HSE06 run on Zr2Ni2Sn [Cmmm] finished: volume = 17.4 A^3/atom; vs experiment: Zr2Ni2Sn (P4/mbm): volume = 17.05 Å³/atom (diffraction)
BLYP+SOC run on orthorhombic OsPt5 [Cmmm, No. 65] finished: D(E) averaged from about 0.2 eV below to about 0.2 eV above E_F = 1.240 states/eV per atom
OFR2 run on cubic Ti3Ag [Pm-3n, No. 223], -1% biaxial strain in the (001) plane finished: D(E) averaged from about 0.2 eV below to about 0.2 eV above E_F = 1.125 states/eV per atom, strain energy = 3.086 meV per atom, average in-plane normal stress (+ tensile, − compressive) = -2.691 GPa
rigid-ion Morse (force field) run on perovskite GdScO3, -3% uniaxial strain along [001], other dimensions held finished: strain energy = 9.471 meV per atom, uniaxial stress (tension positive) = -8.076 GPa
PBEsol run on monoclinic ordered Cs0.75Rb0.25PbI3 [Pm, No. 6] finished: average distance between Cs and its 9 nearest neighbours = 3.928 angstrom, average distance between Rb and its 9 nearest neighbours = 3.854 angstrom
PBEsol run on monoclinic Ta9Sn2Pb [C2/m, No. 12], -1.2% biaxial strain in the (100) plane finished: longest Pb bond length in the first coordination shell = 3.112 angstrom, strain along the (100) plane normal = 1.988 %
PBEsol run on monoclinic CsAuSe3 [C2/c, No. 15], +3.6% shear strain between [001] and [010] finished: softest optical mode frequency at q = 0 (negative if unstable) = 22.57 cm⁻¹
LDA run on hexagonal ScTe [P63/mmc, No. 194], at 4.5 GPa finished: calculated band gap = 0.00 eV
DD-r2SCANH run on tetragonal CuGaCl4 [I-4, No. 82], -1% biaxial strain in the (001) plane finished: calculated direct band gap = 5.558 eV
PBEsol run on trigonal Th2P2Se [P-3m1, No. 164] finished: formation energy from the elements = -1.32 eV/atom
r2SCAN+rVV10 run on cubic NiPt3Al8 [Pm-3m, No. 221] (remark: doubtful) finished: D(E) averaged from about 0.4 eV below to about 0.4 eV above E_F = 0.338 states/eV per atom
PBEsol run on hexagonal Hf6NiGe2 [P-62m, No. 189], +0.5% uniaxial strain along [0001] finished: softest optical mode frequency at q = 0 (negative if unstable) = 98.76 cm⁻¹
rev-vdW-DF2 run on triclinic ordered Sn0.75Ge0.25S2 [P1, No. 1] finished: formation energy from the elements = -0.32 eV/atom
r2SCAN run on tetragonal ordered CdS0.2Te0.8 [I-4, No. 82] finished: volume = 33.0 A^3/atom
PBEsol+D3 run on Al3NP2 [Imm2], at 5 GPa (remark: doubtful: the gap is so narrow that the bands may be crossed or inverted) finished: calculated direct band gap = 0.063 eV
N12-SX run on tetragonal CaMg2NP [P4/mmm, No. 123] finished: volume = 16.2 A^3/atom
BEEF-vdW run on Cs2AgCl7 [I4/mmm] (remark: doubtful) finished: hole effective mass (harmonic mean over directions) = 1.614 mₑ
BEEF-vdW run on ZrIrAuZn [I-4m2] finished: formation energy from the elements = -0.47 eV/atom
PBEsol+D3(BJ) run on monoclinic AgCdI3 [C2/m, No. 12] finished: formation energy from the elements = -0.69 eV/atom
HSE06 run on Ga4P3Sb [R3m] finished: calculated band gap = 0.53 eV
HSEsol run on trigonal TaNb2Si2C5 [P3m1, No. 156] finished: calculated band gap = 0.00 eV
LDA run on A15 Mo3Ir, at 7.5 GPa finished: D(E) averaged from about 0.2 eV below to about 0.2 eV above E_F = 1.059 states/eV per atom
HSE06+BSE run on wolframite-type MgWO4 [P2/c], +0.8% biaxial strain in the (001) plane finished: binding energy of the first direct exciton = 1.026 eV, spectral position of the lowest-energy bright exciton = 4.022 eV, refractive index n at 589 nm with electron-hole interaction = 2.201; vs experiment: unstrained MgWO4 (P2/c): refractive index = 2.016 (at 1064 nm, middle principal value, prisms)
HSE06 run on Mn6AlGaN2 [Fm-3m] finished: D(E) averaged from about 0.2 eV below to about 0.2 eV above E_F = 0.381 states/eV per atom, spin polarisation near the Fermi level = -21.65 %, highest spin magnetic moment among all atomic sites = 3.843 μ_B